Simulation summary

| formula | symmetry | case | experimental value | functional | remark | result |
|---|---|---|---|---|---|---|
| rhombohedral CuScF₄ | R3̄m, #166 | - | - | SevenNet-0 (machine-learned potential) | - | lowest optical phonon at the zone centre (negative if imaginary) -41.72 cm⁻¹ |
| La8NiAl3 | P63mc | - | - | DFT (PBE) | - | volume 30 Å³/atom |
| Rb2BiNbO6 | Fm-3m | - | - | r2SCAN meta-GGA | - | bulk modulus 149 GPa |
| NaCl-type scandium bismuthide | - | +1% uniaxial deformation along [111] | - | PET-MAD-S 1.6 (machine-learned potential) | without LO-TO splitting | top optical phonon 181 cm-1 |
| dhcp aluminum | - | (0001) biaxial strain, ε_∥ = +3%, ε_⊥ = 0 | - | revPBE | - | density of states within about 0.2 eV of the Fermi level 0.439 states/eV per atom; mean Fermi velocity 12.72 10⁵ m/s |
| trigonal ScInAl₂N₄ | P3m1, #156 | - | - | DFT (PBE) | doubtful: it includes the strain energy of another functional's geometry | energy of formation -0.9 eV/atom |
| monoclinic CaMnSSe | Cm, #8 | +1.6% uniaxial deformation along [100] | - | DFT (PBE) | - | largest spin moment on one atom 4.650 μB |
| wurtzite gallium(III) nitride | P6₃mc, #186 | - | band gap = 3.34 eV | HSE06@PBE | - | calculated band gap 2.9 eV |
| tetragonal ordered W₀.₅Mo₀.₅O₃ | P4mm, #99 | ε_biax = -1.5% in the (001) plane | - | PET-MAD-S 1.6 (machine-learned potential) | - | energy relative to the unstrained cell 7.033 meV/atom; mean in-plane stress, positive in tension -5.256 GPa |
| InGa2As3 | Imm2 | - | - | DFT-LDA | - | volume 24 Å³/atom |
| orthorhombic HfZr₂N₃ | Cmcm, #63 | ε_biax = -2% in the (001) plane | - | DFT (PBEsol) | - | longest distance from N to its first shell of neighbours 2.287 Å; strain normal to the (001) plane 0.835 % |
| ZrO2 | Pca21 | - | volume = 11.28 Å³/atom (diffraction) | r²SCAN+rVV10 | - | volume 11 Å³/atom |
| In2TeS | Ima2 | - | - | r2SCAN meta-GGA | - | lattice constant a 6.849 Å; lattice constant b 8.377 Å; lattice constant c 8.313 Å; density 5.421 g/cm³; mean distance to the nearest neighbour 2.811 Å |
| monoclinic LiGaSTe | Pm, #6 | - | - | PET-OMat-S (machine-learned potential) | doubtful: the cell's symmetry or starting geometry may have kept it from a lower structure | energy of formation -0.6 eV/atom |
| Bi₂BrICl₄ | - | two-dimensional crystal, biaxially strained in plane by +1% | - | DFT (PBE) | - | hole mass (harmonic mean over directions) 2.989 m_e |
| orthorhombic MnZnTiO₄ | Imma, #74 | +0.75% uniaxial deformation along [001] | - | rigid-ion Morse (force field) | - | energy relative to the unstrained cell 0.273 meV/atom; uniaxial stress, positive in tension 1.041 GPa |
| tiemannite (mercuric selenide) | - | ε_biax = -0.75% in the (001) plane | unstrained HgSe (F-43m): highest zone-centre phonon = 133 cm⁻¹ (90 K, Raman scattering) | r2SCAN meta-GGA | without LO-TO splitting | top optical phonon 119 cm-1 |
| Ti3MoSi3Ge | Pm | - | - | DFT (PBE) | - | density of states within about 0.2 eV of the Fermi level 0.571 states/eV per atom |
| monoclinic Sc₃GaP₄ | Cm, #8 | - | - | PET-MAD-S 1.6 (machine-learned potential) | without LO-TO splitting | top optical phonon 357 cm-1 |
| tetragonal vanadium monoxide (VO) | I4/mmm, #139 | at a pressure of 4 GPa | - | DFT (PBE) | - | change in volume -2.092 % |
| orthorhombic Sc₂GaAlN₄ | Imm2, #44 | - | - | DFT (PBEsol) | - | volume 10 Å³/atom |
| tetragonal ordered Sc₀.₈Al₀.₂N | I4/mmm, #139 | at a pressure of 10 GPa | - | DFT (PBE) | without LO-TO splitting | top optical phonon 774 cm-1 |
| rock-salt titanium mononitride | Fm3̄m, #225 | - | volume = 9.49 Å³/atom (diffraction) | MEAM (force field) | - | volume 10 Å³/atom |
| orthorhombic copper gallium oxide (CuGaO₂) | Cmmm, #65 | initial structure: Cmmm, form 1 | - | PBE+D4 | - | largest spin moment on one atom 0.070 μB |
| cuprite-type argentous oxide | - | - | highest zone-centre phonon = 540 cm⁻¹ (powder, 300 K, far-infrared absorption) | PET-OMat-S (machine-learned potential) | without LO-TO splitting | top optical phonon 515 cm-1 |
| beta-magnesium dichloride | - | ε_biax = +1% in the (0001) plane | - | PET-OMat-S+D3(BJ) (machine-learned potential) | without LO-TO splitting | top optical phonon 338 cm-1 |
| rhombohedral Sc₃GaO₆ | R3, #146 | - | - | r2SCAN meta-GGA | doubtful | hole mass (harmonic mean over directions) 1.570 m_e |
| trigonal ordered Ga₀.₅Al₀.₅Sb | P3m1, #156 | - | - | PBE+D3 | - | volume 29 Å³/atom |
| RbCl | Pm-3m | +3.6% uniaxial strain along [110] | unstrained RbCl (NaCl type, Fm-3m): static permittivity = 4.92 | DFT (PBEsol) | - | static permittivity 9 |
| monoclinic ZrPtS₂Se₂ | Pm, #6 | - | - | DFT (PBE) | - | hole mass (harmonic mean over directions) 0.649 m_e |
| tetragonal Ta₂CoB₂ | P4/mbm, #127 | - | - | DFT (PBE) | - | net moment 0.0 μB/atom |
| rhombohedral Pb₂ZrHfO₆ | R3m, #160 | -0.8% uniaxial deformation along [0001] | - | WC | - | mean electron mass 0.35 m_e |